First-principles data

formula & symmetry & case & expt. & theory & remark & result \\
\hline
L12 NbRu3 & Pm-3m & Ta substituting for Nb, 1 in 8 & - & LDA & doubtful: it includes the strain energy of another functional's geometry & substitutional energy -0.25 eV \\
(101) PdTl₂ surface & I4/mcm & 10.9 Å film & - & r2SCAN+SOC & doubtful: it includes the strain energy of another functional's geometry & surface energy γ 0.53 J/m^2 \\
Cd3ZnSTe3 & R3m & - & - & PBEsol & - & incompressibility 46 GPa \\
Al5GaSi6P6 & Cm & - & - & r2SCAN+D4 & - & E_form -0.41 eV/atom \\
W₂Mo & Cmmm & - & - & r²SCAN & - & density of states within about 0.4 eV of the Fermi energy 0.459 states/eV per atom \\
chromium diboride (CrB₂) & P6₃/mmc & neutral B vacancy (site 2 of 3), 48-atom cell & - & PBEsol & - & density of states within about 0.4 eV of the Fermi energy 0.410 states/eV per atom \\
(112̄0) AcCuF₆ surface & R3̄m & 7.1 Å film & - & HSE06 & - & surface energy γ 0.30 J/m^2 \\
Pd₉CuZn₂ & P4/mmm & Ga atom occupying a Zn lattice site, 1 in 8 & - & r2SCAN+SOC & doubtful: it includes the strain energy of another functional's geometry & substitutional energy -0.48 eV \\
Hg3Zn2Te5 & Imm2 & (010) surface, 11.2 Å film & - & HSE12s & - & electron affinity 3.89 eV \\
(101̄0) Mg₂Rh surface & P6̄2m & 19.4 Å film & - & r²SCAN & - & surface energy γ 1.23 J/m^2 \\
Au₅Sn & R32 & Mn atom occupying an Au lattice site (next to 9 Au and 3 Sn), 1 in 20 & - & TASK & doubtful & density of states within about 0.4 eV of the Fermi energy 0.237 states/eV per atom; net spin magnetic moment per cell 4.92 Bohr magnetons \\
Ba₂RhBiN & P4/mmm & B atom occupying a N lattice site, 1 in 6 & - & SOGGA & doubtful: it includes the strain energy of another functional's geometry & substitutional energy 2.67 eV \\
(010) Mg₄La₂PtCu surface & Amm2 & 4.3 Å film & - & r2SCAN+SOC & - & WF 2.78 eV \\
Ta₂NbW₆Al₃ & Immm & - & - & PET-OMAD-S (machine-learned potential) & doubtful: it relaxed to a cell whose proportions differ from the given one's by over 8% & E_form 0.14 eV/atom \\
Hf6PdSb & Pm-3 & - & - & PET-OMat-S (machine-learned potential) & - & shear modulus (VRH average) 56.48 GPa; Young's modulus (Voigt–Reuss–Hill average) 145.4 GPa; elastic modulus C11 249.8 GPa; elastic modulus C12 45.58 GPa; elastic modulus C44 37.14 GPa; highest zone-center phonon frequency of the computed cell 203.3 cm^-1 \\
CaTiNbIr₂ & I4̄m2 & - & - & r2SCAN+SOC & - & density of states within about 0.4 eV of the Fermi energy 0.584 states/eV per atom \\
Ta₆FeAl₂ & P6̄2m & - & - & PBEsol & - & E_form -0.16 eV/atom \\
WMoSe2Te2 & Cm & sheet, 2 layers & - & evGW0@PBEsol & - & calculated band gap Eg 1.62 eV \\
Al₈PAs₅Sb₂ & Pm & neutral Al vacancy (site 7 of 8), 64-atom cell & - & HSE06 & doubtful & net spin magnetic moment per cell 3 Bohr magnetons \\
V₂Sn₂SSe₇ & Cm & P atom occupying a Se lattice site (site 5 of 7), 14.3% P & - & MS-PBEl & - & density of states within about 0.4 eV of the Fermi energy 0.457 states/eV per atom; DOS spin polarization near EF 35.95 %; net spin magnetic moment per cell 2.563 Bohr magnetons; maximum spin magnetic moment on a single atom 1.719 Bohr magnetons \\
Ba2CuO3 & Immm & Re substituting for Cu, 1 in 5 & - & BEEF-vdW & doubtful: it includes the strain energy of another functional's geometry & substitutional energy -0.80 eV \\
Cu₂Ga₄P₂Se₃S & C2 & - & - & PET-OMAD-S (machine-learned potential) & - & E_form -0.46 eV/atom \\
CuC3NH4I & P-1 & - & volume = 13.11 Å³/atom (293 K, diffraction) & HSE06+D3 & - & mean atomic volume 12.8 Å³ per atom \\
KMoPO5Cl & P4/nmm & - & - & HSE06 & - & mean atomic volume 17.2 Å³ per atom \\
Hf₄SnC₂Se & P6̄m2 & Br atom occupying a Se lattice site, 1 in 4 & - & r2SCAN+SOC & doubtful: it includes the strain energy of another functional's geometry & substitutional energy 1.45 eV \\
diindium pentatelluride (In₂Te₅) & Cmc2₁ & - & - & HSE06+D3 & - & calculated band gap Eg 1.31 eV \\
La₃Pt₂In₃ & P6̄2m & - & - & optPBE-vdW & - & density of states within about 0.2 eV of the Fermi energy 0.731 states/eV per atom \\
(100) GaAl₂PSb₂ surface & Imm2 & 10.5 Å film & - & r²SCAN & - & surface energy γ 0.64 J/m^2 \\
(112̄0) Hg₂Zn₂SeTe₃ surface & P3m1 & 6.6 Å film & - & HSEsol & - & electron affinity 3.82 eV \\
barium indate (Ba₂In₂O₅) & C2/m & - & - & optB86b-vdW & doubtful: it includes the strain energy of another functional's geometry & E_form -2.22 eV/atom \\
Heusler MnRu2Ga & Fm-3m & Pb substituting for Ga, 1 in 8 & - & r²SCAN & not the ground state & density of states within about 0.4 eV of the Fermi energy 0.534 states/eV per atom; DOS spin polarization near EF 64.67 %; net spin magnetic moment per cell 18.77 Bohr magnetons; maximum spin magnetic moment on a single atom 3.237 Bohr magnetons \\
chalcopyrite magnesium silicon arsenide & I4̄2d & - & optical gap = 1.83 eV (at an unstated temperature) & HSE06 & - & calculated largest energy gap near the Fermi level 1.805 eV; calculated ε(lowest unoccupied) − ε(highest occupied) 1.805 eV \\